{"formula": "Nb4GaGe", "sg": "P4/mcc", "xc": "PBEsol", "volume [Å³/atom]": 17}
{"formula": "GaSeTe", "sg": "P1", "xc": "r2SCAN", "volume [Å³/atom]": 28}
{"formula": "ZrNbSn", "sg": "I4/mmm", "xc": "PBEsol", "volume [Å³/atom]": 21}
{"formula": "Ga3NPSb", "sg": "Imm2", "xc": "r2SCAN+D3(BJ)-ATM", "volume [Å³/atom]": 19}
{"formula": "Fe2Pt2Ni3", "sg": "C2/m", "xc": "MACE-MPA-0 (machine-learned potential)", "volume [Å³/atom]": 13}
{"formula": "Hf8Sn", "sg": "I4/mmm", "xc": "PBEsol", "volume [Å³/atom]": 21}
{"formula": "Cd8O5SeTe2", "sg": "Pmm2", "xc": "PBEsol", "volume [Å³/atom]": 21}
{"formula": "KBaBi", "sg": "P63/mmc", "xc": "PET-MAD-S 1.6 (machine-learned potential)", "volume [Å³/atom]": 41}
{"formula": "YAgSSe", "sg": "R-3m", "xc": "LDA", "volume [Å³/atom]": 22}
{"formula": "MgSn3PbSe5", "sg": "Cm", "xc": "HSE06", "volume [Å³/atom]": 27}
{"formula": "Co2AuSn4", "sg": "R-3m", "xc": "r2SCAN", "volume [Å³/atom]": 19}
{"formula": "MgZn2Te3", "sg": "C2221", "xc": "r2SCAN", "volume [Å³/atom]": 30}
{"formula": "FeCoPt", "sg": "Cmcm", "xc": "r2SCAN", "volume [Å³/atom]": 13}
{"formula": "Pb2Ti4O9F2", "sg": "C2/m", "xc": "SevenNet-0 (machine-learned potential)", "volume [Å³/atom]": 13}
{"formula": "Ba2Sr6Au", "sg": "Fm-3m", "xc": "PBEsol", "volume [Å³/atom]": 50}
{"formula": "WRh3", "sg": "Pmmn", "xc": "SevenNet-l3i5 (machine-learned potential)", "volume [Å³/atom]": 15, "experiment": "WRh3 (P63/mmc): volume 14.00 Å³/atom (diffraction)"}
{"formula": "ordered CdTe0.375Se0.5S0.125", "sg": "P3m1", "xc": "PBEsol", "volume [Å³/atom]": 30}
{"formula": "CsRbNbI6", "sg": "F-43m", "xc": "r2SCAN", "volume [Å³/atom]": 43}
{"formula": "AlGaSe3", "sg": "Cc", "xc": "PET-MAD-S 1.6 (machine-learned potential)", "volume [Å³/atom]": 28}
{"formula": "W3S4Se2", "sg": "Amm2", "xc": "rev-vdW-DF2", "volume [Å³/atom]": 19}
{"formula": "MgTbNi", "sg": "Cmcm", "xc": "SevenNet-0 (machine-learned potential)", "volume [Å³/atom]": 21}
{"formula": "La6SbTe3S2", "sg": "C2/m", "xc": "r2SCAN", "volume [Å³/atom]": 31}
{"formula": "Ti3Ta2NbGeSi2", "sg": "Amm2", "xc": "vdW-DF2", "volume [Å³/atom]": 17}
{"formula": "La4Pd4ZnSn3", "sg": "Pm", "xc": "PBEsol", "volume [Å³/atom]": 23}